DFT results

* high-temperature clinoenstatite (MgSiO$_{3}$) (space group C2/c), -0.75% biaxial strain parallel to (001): DFT-PBE theoretical smallest direct gap 4.764 eV; vs expt.: unstrained MgSiO3 (enstatite, Pbca): band gap 8.8 eV (300 K, normal-incidence specular reflectance)
* HfTiO$_{4}$ (space group Pmc2$_{1}$), -0.75% biaxial strain parallel to (100): DFT-HSE06 theoretical smallest direct gap 4.670 eV
* MoSeTe (space group R3m), +4.5% shear strain between [1-100] and [11-20]: B3LYP theoretical smallest direct gap 2.305 eV
* CaZn$_{5}$O$_{6}$ (space group Cm): PBE0@PBE theoretical smallest direct gap 3.543 eV
* InTe, freestanding sheet: DFT-PBEsol theoretical smallest direct gap 1.353 eV
* Pd$_{3}$Nb$_{2}$S$_{8}$ (space group Pbam): r2SCANh theoretical smallest direct gap 1.505 eV
* ScSbSeTe$_{2}$, freestanding sheet, strained +1% along both in-plane axes: DFT-r2SCAN theoretical smallest direct gap 1.334 eV
* Ba3SnO4, sheet, +2% uniaxial strain along a shortest lattice vector, other dimensions held: LAK theoretical smallest direct gap 0.869 eV
* Cd$_{5}$ZnS$_{6}$ (space group R3): PBE0@PBE theoretical smallest direct gap 2.963 eV
* GeSi$_{11}$ (space group Cm): GW (G0W0@PBEsol) theoretical smallest direct gap 1.075 eV
* HfZrO$_{4}$, freestanding sheet, +2% in-plane uniaxial strain perpendicular to the shortest lattice vector, other dimensions fixed: DFT-PBEsol theoretical smallest direct gap 4.554 eV
* KCu$_{2}$NbSe$_{4}$ (space group Ama2), -0.8% biaxial strain parallel to (001): DFT-r2SCAN theoretical smallest direct gap 1.647 eV
* zinc-blende GaN (space group F-43m): GW (G0W0@PBEsol) theoretical smallest direct gap 2.924 eV; vs expt.: band gap 3.28 eV (zinc blende, direct)
* Al$_{4}$O$_{5}$ (space group Cmcm), at 5 GPa: HSE06@PBE theoretical smallest direct gap 1.674 eV
* alpha-Si$_{3}$N$_{4}$, [11-20] axis strained uniaxially by -1.6%: GFN1-xTB (tight binding) theoretical smallest direct gap 4.846 eV; vs expt.: unstrained Si3N4 (P31c): optical gap 5.6 eV (powder, diffuse reflectance edge)
* Mg3Cd4HgS8 (space group Pm), on the lattice of Mg3Cd4HgSe8: HSE06@PBE theoretical smallest direct gap 2.039 eV